DFT results

BaFe₂P₂ [I4/mmm]
functional: PBEsol
mean atomic volume: 17.2 Å^3/atom
experiment: volume 18.35 Å³/atom (diffraction)

GdIrSn [P-62m]
functional: r2SCAN
crystallographic density D_x: 12.09 g cm⁻³
E_coh: 5.67 eV atom⁻¹
N(E_F): 0.54 per eV per atom

Si₂H₆BrCl [P-1]
functional: r²SCAN+D4
mean atomic volume: 16.9 Å^3/atom

CsK₄FeO₄ [I-4]
functional: PBE
mean atomic volume: 29.2 Å^3/atom

TlAlI4 [P21]
functional: PBE
E_form: -0.73 eV atom⁻¹

LaNiBN [P4/nmm]
functional: r2SCAN
crystallographic density D_x: 7.12 g cm⁻³
decomposition energy (negative if stable): 4 meV atom⁻¹
E_coh: 5.93 eV atom⁻¹
N(E_F): 0.44 per eV per atom

CuV₂O₄ [Fd-3m]
functional: PBE
mean atomic volume: 10.5 Å^3/atom

SrCaCu₄S₄ [P-3m1]
functional: r2SCAN
magnetization M: 0.00 μB per atom

CsPdCl₃ [Ibam]
functional: HSE06
calculated electronic band gap: 3.07 eV

NaB₅C [P4mm]
functional: PBE
E_form: -0.14 eV atom⁻¹

Li₂Cr₅O₇ [P-1]
functional: r²SCAN+U
largest atom-resolved magnetic moment: 3.02 Bohr magnetons
magnetisation μ_0M: 0.00 T
magnetic energy difference ΔE = E_other − E_FM (lowest-energy other order): -102 meV per magnetic atom

Lu₂Th₃C [R-3m]
functional: r2SCAN
magnetization M: 0.00 μB per atom

V₃F₇ [C2/c]
functional: r²SCAN+rVV10
magnetization M: 0.00 μB per atom

NpGa₂ [I4₁/amd]
functional: r2SCAN
magnetization M: 0.00 μB per atom

FeCo₃H [I4mm]
functional: r2SCAN
E_form: 0.05 eV atom⁻¹

ThMn₂AlGe [I4mm], double counting: fixed, kelvin: 600
functional: PBEsol+DMFT at 600 K with a fixed double counting
minimum of the magnetic-ion character at the VBM and at the CBM (DMFT, 0 if gapless or if the gap is set by a wide band): 0.0 %

CsAuSe [Cmcm]
functional: HSEsol
mean atomic volume: 35.5 Å^3/atom
experiment: volume 35.34 Å³/atom (diffraction)

CaMnSn [P4/nmm]
functional: PBE
calculated electronic band gap: 0.00 eV

Pb2MnF6 [Imm2]
functional: r²SCAN+U
mean atomic volume: 15.1 Å^3/atom

Li3MgTaO5 [P-1]
functional: r2SCAN
E_form: -2.74 eV atom⁻¹

Ba₂CuHgO₄ (Hg1201) [P4/mmm]
functional: HSE06
largest atom-resolved magnetic moment: 0.66 Bohr magnetons
magnetisation μ_0M: 0.00 T

NiAcO₃ [Pm-3m]
functional: r2SCAN
E_form: -2.48 eV atom⁻¹

Au₃TaS₄ [R3]
functional: HSE06
calculated electronic band gap: 1.05 eV

CaPt₂AuGe [P4/nmm]
functional: PBE
crystallographic density D_x: 11.89 g cm⁻³
decomposition energy (negative if stable): 46 meV atom⁻¹
E_coh: 4.60 eV atom⁻¹
N(E_F): 0.46 per eV per atom

CaAl₄ [I4/mmm]
functional: r2SCAN
shear modulus of elasticity: 27 GPa
modulus of elasticity: 71 GPa

Fr₄TlIBr₄ [R3m]
functional: the RPA on the volume (on PBEsol's orbitals)
RPA equilibrium volume: 40.67 Å^3/atom

BaMn₃NiP₃ [P4/nmm]
functional: r2SCAN
E_form: -0.83 eV atom⁻¹

YScMgCd [F-43m]
functional: r2SCAN
crystallographic density D_x: 4.58 g cm⁻³
decomposition energy (negative if stable): 18 meV atom⁻¹
E_coh: 2.94 eV atom⁻¹
N(E_F): 0.92 per eV per atom

Cs₂SeBr₆ (cesium hexabromoselenate) [P-3m1]
functional: r²SCAN+rVV10
crystallographic density D_x: 4.47 g cm⁻³
decomposition energy (negative if stable): 39 meV atom⁻¹
E_coh: 2.53 eV atom⁻¹

wurtzite manganese telluride
functional: r2SCAN
calculated electronic band gap: 1.99 eV
experiment: MnTe (P63mc): band gap 2.5 eV (film, 100 nm, Tauc plot from transmittance and reflectance)

LaIr₂Al₂ [I4/mmm]
functional: r2SCAN
mean atomic volume: 18.9 Å^3/atom

Na2Li3AuS3 [Aem2]
functional: r2SCAN
mean atomic volume: 18.2 Å^3/atom